DFT results

Formula; Space group; System; Method; Remark; Result; lab value
infinite-layer CuCaO₂; -; neutral V_Cu defect, 32-atom cell, from the pure elements; DFT (PBEsol); doubtful; formation enthalpy 1.3 eV; -
Cd6SeSTe4; P3; -; BLYP; -; formation energy from the elements -0.6 eV/atom; -
GaBS₂; P6̄m2, #187; neutral V_Ga defect, 32-atom cell; rev-vdW-DF2; -; "mean radial displacement of the defect's first coordination shell (positive outward) 0.135 angstrom; greatest distance moved by any host atom 1.175 angstrom"; -
cadmium sulfide; I4̄m2, #119; neutral Liᵢ defect, under -0.5% of biaxial strain in the (001) plane, 32-atom cell; DFT (PBE); -; "calculated largest E_g near the Fermi energy 1.006 eV; calculated E_LUMO − E_HOMO 0.000 eV"; undoped CdS (hexagonal, P63mc): band gap 2.42 eV
MgCdIn4O8; F-43m; -; DFT (PBE); -; mean atomic volume 14 Å^3/atom; -
Bi₅SbTe₃Se₆; -; ultrathin sheet; DFT (PBEsol); -; mixing energy relative to isostructural Bi₅SbTe₉ and Bi₅SbSe₉ sheets 19.30 meV per atom; -
Pb₅Ge₃Se₈; -; ultrathin sheet; vdW-DF-cx; doubtful; ionization energy 4.2 eV; -
hexagonal diamond Sn; P63/mmc; (0001) surface, 18.9 Å film, hydrogen-capped; DFT (PBEsol); -; "nucleus-to-nucleus film thickness excluding hydrogen atoms 15.95 angstrom; minimum pair distance r_min (H atoms omitted) 2.804 angstrom"; -
Al₃YO₆; R3, #146; -; r2SCAN+rVV10; -; formation energy from the elements -3.4 eV/atom; -
SnSiO₄; C222₁, #20; Cl_O defect (site 2 of 2), 6.25% Cl; DFT (PBEsol); -; "calculated largest E_g near the Fermi energy 1.726 eV; calculated E_LUMO − E_HOMO 0.378 eV"; -
(112̄0) Nb₂CN surface; R3̄m, #166; 9.5 Å film; r2SCAN meta-GGA; -; surface energy σ 2.8 J m⁻²; -
InTi₄C₂Sb; P6̄m2, #187; -; r2SCAN meta-GGA; -; density of states within about 0.4 eV of the Fermi energy 0.488 states/eV per atom; -
(101̄0) WAs surface; P6₃mc, #186; 5.2 Å film; DFT (PBE); -; density of states within about 0.4 eV of the Fermi energy 0.683 states/eV per atom; -
GaAlO3; R3c; In substituting for Ga, 1 in 8; PBE0@PBE; -; "calculated largest E_g near the Fermi energy 6.115 eV; calculated E_LUMO − E_HOMO 6.115 eV"; GaAlO3 (alloy, R-3c): band gap 6.45 eV (film, XPS energy-loss onset)
Hf3TiN4; Pm-3m; Nb substituting for Ti, 1 in 4; MACE-MPA-0 (machine-learned potential); -; energy of substitution 1.5 eV; -
CoFe; -; (110)-oriented film, about 8 Å thick; DFT (PBEsol); -; electron work function 5.0 eV; -
AlScGaInO₆; Cm, #8; -; MACE-MPA-0 (machine-learned potential); -; formation energy from the elements -2.5 eV/atom; -
aluminum arsenide; -; (112̄0)-oriented film, about 9 Å thick, with N for the outermost As; DFT (PBEsol); -; electron work function 5.8 eV; -
MoWS₄; Pmma, #51; ultrathin sheet, 2 layers; PBE+D3(BJ); -; calculated minimum vertical band gap 1.650 eV; bulk MoWS4 (alloy, P63/mmc): smallest direct gap 1.92 eV (80 K, reflectance)
(0 0 1) γ-stannous fluoride surface; -; 10.2 Å film; DFT (PBEsol); -; ionization energy 5.5 eV; -
atokite (SnPd₃); -; neutral V_Pd defect, 32-atom cell; mBJ; -; calculated E_LUMO − E_HOMO 0.000 eV; -
CsRb3; Fm-3m; (110) surface, 8.0 Å film; revPBE; -; calculated energy gap 0.0 eV; -
PbSn₃S₂Se₂; -; ultrathin sheet; HSE06 hybrid DFT; doubtful; E_vac − E_CBM 2.7 eV; -
Mo₃S₄Se₂; -; Te_S defect (site 4 of 4) in a sheet, 1 in 12; r2SCAN+D3(BJ)-ATM; doubtful; ionization energy 5.9 eV; -